Calculations on HfPtNiGa (space group F-43m) with DFT-LDA yield an electronic density of states near the Fermi level (within about 0.2 eV) of 0.627 states/eV per atom and a mean carrier speed at the Fermi energy of 4.349 10⁵ m/s. With HSE06 hybrid DFT, we obtain for Cd2HfSnO6 (space group R3) a highest Γ-point phonon frequency of the simulation cell of 754.3 cm⁻¹ and an energy of mixing ΔE_mix (reference states: CdSnO3 and CdHfO3, both in space group R3c) of -4.369 meV/atom. Calculations on Cu3AgCl4 (space group I-42m) (+1.6% biaxial strain in (001), no Poisson relaxation) with r2SCAN meta-GGA yield a strain energy E_s of 3.379 meV/atom and an average in-plane stress (σ_xx + σ_yy)/2 (tensile > 0) of 1.563 GPa. With DFT (PBEsol), we obtain for PtZn3 (space group P6_3/mmc) (remark: without LO-TO splitting) a highest-frequency Γ mode without LO–TO splitting of 212 cm⁻¹. With PET-OMAD-S (machine-learned potential), we obtain for InBiO4 (space group Cmmm) a wavenumber of the lowest-lying optical phonon at the Brillouin zone centre (negative if imaginary) of -37.72 cm⁻¹. With DFT (PBEsol), we obtain for FeBe3 (space group P4/mmm) (-0.8% uniaxial strain along [110]) (remark: not the ground state) an a-axis length of 3.168 Å, a lattice constant c of 3.268 Å, a ρ_calc of 4.195 g/cm^3, an average distance from each atom to its closest neighbor of 2.233 Å, a shortest bond length from Fe to its first coordination sphere of 2.233 Å and a distance from iron to the furthest atom in its first coordination sphere of 2.276 Å. Calculations on Sc2InAlN4 (space group Pm) (+1% biaxial strain in the (010) plane) with MN15 yield a calculated minimum direct energy gap of 4.532 eV. Calculations on α-SnS (+3% (100) biaxial strain) with PET-OMat-S (machine-learned potential) yield a cell volume per atom of 26.7 A^3/atom. As measured, unstrained SnS (Pnma) has a volume of 24.31 Å³/atom (diffraction). With r2SCAN meta-GGA, we obtain for Sn2Ge3SiN8 (space group R3m) a wavenumber of the lowest-lying optical phonon at the Brillouin zone centre (negative if imaginary) of 121.4 cm⁻¹, a mean κ_lat (T = 300 K) of 13.76 W/m-K, a κ_L (⊥ c, 300 K) of 13.59 W/m-K and an average lattice thermal conductivity of the isotopically pure crystal at 300 K of 14.13 W/m-K. With rVV10, we obtain for InAl2Te3 (space group C2/m) a cell volume per atom of 33.6 A^3/atom. Calculations on zinc-blende CdS (+1.5% shear, axes [110] and [001]) with PBEsol+D3(BJ)+SOC yield a calculated minimum direct energy gap of 0.894 eV. As measured, unstrained CdS (cubic, F-43m) has a band gap of 2.5 eV (direct). With DFT (PBEsol), we obtain for BaMgAg2Au (space group Imm2) a longitudinal wave speed c_L in a polycrystal of 3.088 km s⁻¹, a S-wave velocity of the polycrystalline material of 1.431 km s⁻¹ and a Debye temperature derived from elastic moduli of 166.6 K. With MS0, we obtain for SrNi2Si2 (space group I4/mmm) a formation enthalpy of -0.38 eV atom⁻¹. With DFT (PBEsol), we obtain for CsLiSnBr6 (space group P312) a cell volume per atom of 36.9 A^3/atom. With HISS, we obtain for AlAs (-0.75% (110) biaxial strain) a calculated electronic band gap of 2.30 eV. Experiment gives unstrained AlAs (F-43m) a band gap of 2.16 eV. Calculations on Be2CuInS4 (space group I-42m) with r²SCAN+D4 yield a conduction-band effective mass of 0.30 m_0.